We ran PBEsol on orthorhombic WTeO6 (space group Cmmm) (remark: doubtful) and found that its hole mass (harmonic mean over directions) is 1.679 m_e.

When orthorhombic Y2S3 (diyttrium trisulfide) (space group Fddd) is calculated with mBJ, the calculated band gap is 2.63 eV. In experiments on Y2S3 (monoclinic, P21/m), the band gap is 2.58 eV.

When SiGe7 (space group P-4m2) is calculated with MACE-MPA-0 (machine-learned potential), the volume is 22.9 Å³ per atom.

We ran r2SCAN on orthorhombic magnesium hafnium titanium oxide MgHfTiO5 (space group Cmc2_1) (+2.4% (001) biaxial strain) (remark: doubtful) and found that its energy relative to the unstrained cell is 15.32 meV/atom.

When orthorhombic ordered Sr2Si0.5Ge0.5O4 (space group Cmmm) is calculated with M06-2X, the calculated smallest direct gap is 8.595 eV.

When orthorhombic intermetallic MnIrNiAl (space group Pmmm) is calculated with PET-OMat-S (machine-learned potential) (remark: doubtful: it relaxed to a cell whose proportions differ from the given one's by over 8%; without LO-TO splitting), the highest zone-center phonon frequency is 357 cm⁻¹.

We ran PBEsol on tetragonal strontium scandium oxide Sr2Sc2O5 (space group P4/mmm) (remark: without LO-TO splitting) and found that its highest zone-center phonon frequency is 775 cm⁻¹.

We ran rev-vdW-DF2 on hexagonal BN (boron nitride) (space group P-6m2) (uniaxial [1-100] strain of +1%) and found that its volume is 8.9 Å³ per atom. When unstrained BN (F-43m) is measured, the volume is 5.91 Å³/atom (diffraction).

We ran HSE06 on trigonal indium thallium fluoride InTlF6 (space group P-3) and found that its calculated band gap is 4.11 eV.

When monoclinic palladium selenide Pd3Se4 (space group C2/m) (uniaxial [100] strain of -0.5%) is calculated with PBEsol, the density of states within about 0.2 eV of the Fermi level is 0.445 states/eV per atom, the energy relative to the unstrained cell is 0.115 meV/atom and the uniaxial stress, positive in tension is -0.331 GPa.

We ran r2SCAN on orthorhombic ordered GaSbSe1.5Te1.5 (space group Imm2) (at the lattice parameters of Sc2Sb2Se3Te3) and found that its mean distance to the nearest neighbour is 2.774 Å and its mean distance from the Ga site to its 6 nearest neighbours is 2.751 Å.

When tetragonal intermetallic CeSc2In3 (space group P4/mmm) (at the lattice parameters of CeY2In3) is calculated with PBEsol, the calculated band gap is 0.00 eV.

When orthorhombic Zr2MnIr2CuAl2 (space group Fmm2) (+2.25% (100) biaxial strain) is calculated with r2SCAN, the longest distance from Ir to its first shell of neighbours is 3.276 Å and the strain normal to the (100) plane is -1.831 %.

When CsRbCdFeH6 (space group P3m1) (on the lattice of CsRbMgFeH6) is calculated with HSE06, the elastic constant C33 is 179.9 GPa, the elastic constant C44 is 4.94 GPa and the Poisson's ratio (Hill average) is 0.294.

When Ag2ZnSiSe2Te2 (space group C2) (+2% uniaxial strain along [100]) is calculated with r2SCAN, the volume is 27.0 Å³ per atom.

We ran vdW-DF2 on monoclinic HfSnS3Se (space group Pm) (remark: doubtful: this method may have relaxed the cell to another structure than the given one) and found that its lowest optical phonon at the zone centre (negative if imaginary) is 49.58 cm⁻¹.

When zinc-blende gallium mononitride (space group F-43m) (uniaxial [110] strain of +0.8%) is calculated with HSE06+BSE, the refractive index at 589 nm with excitons is 2.566. When unstrained GaN (zinc blende, F-43m) is measured, the refractive index is 2.3 (infrared).

When Ag2LiSbSe4 (space group I-42m) is calculated with HSEsol, the mean electron effective mass is 0.16 electron masses.

When cubic ordered CdTe0.75S0.25 (space group Pm-3m) is calculated with optB88-vdW, the formation energy is -0.40 eV per atom.

When trigonal ordered Ga1.5Al0.5NAs (space group P3m1) is calculated with r2SCAN+SOC, the volume is 16.3 Å³ per atom.

We ran HISS on W2Ta3Ni (space group Cm) and found that its density of states within about 0.2 eV of the Fermi level is 0.561 states/eV per atom.

We ran LDA on trigonal tin titanium sulfide Sn2TiS6 (space group P-31m) (remark: without LO-TO splitting) and found that its highest zone-center phonon frequency is 332 cm⁻¹.

We ran PET-OMat-S (machine-learned potential) on orthorhombic hafnium zirconium chromium nitride Hf2ZrCrN4 (space group Pmmm) (remark: without LO-TO splitting) and found that its highest zone-center phonon frequency is 568 cm⁻¹.

We ran rev-vdW-DF2 on monoclinic GaSbSe (space group Cm) and found that its formation energy is -0.33 eV per atom.

We ran r2SCAN on triclinic calcium chromium phosphide Ca2CrP3 (space group P-1) (-3% equibiaxial strain in (001), other strain components zero) and found that its mean distance to the nearest neighbour is 2.396 Å, its shortest distance from Cr to its first shell of neighbours is 2.174 Å and its longest distance from Cr to its first shell of neighbours is 2.211 Å.

When orthorhombic intermetallic CoPd2 (space group Immm) (spin spiral with a rotation angle of 90°) is calculated with PBEsol, the net magnetic moment is 0.00 μB per atom.

When orthorhombic PbAg2GeO4 (space group I222) (under 12 GPa pressure) is calculated with r2SCAN, the lattice constant a is 5.752 Å, the lattice constant b is 5.895 Å, the lattice constant c is 6.318 Å, the density is 8.675 g/cm³, the mean distance to the nearest neighbour is 1.974 Å and the shortest distance from Ag to its first shell of neighbours is 2.214 Å.

When monoclinic Au3I2ClBr6 (space group C2/m) is calculated with SOGGA, the calculated band gap is 0.00 eV.

We ran r2SCAN on trigonal Hg3Zn3S4Se2 (space group P3m1) and found that its volume is 23.8 Å³ per atom.

When monoclinic magnesium titanium sulfide MgTiS3 (space group C2/c) is calculated with SCAN (remark: doubtful), the hole mass (harmonic mean over directions) is 1.875 m_e.

We ran SevenNet-0 (machine-learned potential) on Y5Si2O12 (space group C2/m) and found that its shear modulus (Hill average) is 70.25 GPa, its Young's modulus (Hill average) is 183.6 GPa, its Poisson's ratio (Hill average) is 0.307, its longitudinal speed of sound in a polycrystal is 7.230 km/s, its transverse speed of sound in a polycrystal is 3.816 km/s and its elastic Debye temperature is 546.6 K.

When Ca2La2CuAgO8 (space group Amm2) is calculated with r2SCAN, the density is 5.861 g/cm³, the mean distance to the nearest neighbour is 2.074 Å, the lattice constant a is 5.512 Å, the lattice constant b is 5.521 Å, the lattice constant c is 12.24 Å and the mean distance from the Ca site to its first shell of neighbours is 2.607 Å.